crystal & space group & functional & mean atomic volume [Å³/atom] & experiment \\
\hline
NiGeO$_{2}$ & P1, no. 1 & r2SCAN+U+rVV10 & 11.7 & - \\
SrPdSn3 & I4mm & r²SCAN & 26.3 & volume = 25.77 Å³/atom (diffraction) \\
CdLi$_{2}$O$_{2}$ & P$\bar{3}$m1, no. 164 & r²SCAN & 10.1 & - \\
Pd$_{3}$La$_{2}$P$_{4}$ & P$\bar{4}$m2, no. 115 & r²SCAN & 19.0 & - \\
HfZr2N4 & Pnma & HSE & 12.2 & - \\
RhSrSiN & P4/nmm, no. 129 & r²SCAN & 16.8 & - \\
silver metasilicate & P2$_{1}$2$_{1}$2$_{1}$, no. 19 & r2SCAN+rVV10 & 13.2 & volume = 13.35 Å³/atom (diffraction) \\
Tl$_{4}$AuK & Pmma, no. 51 & r²SCAN & 30.1 & - \\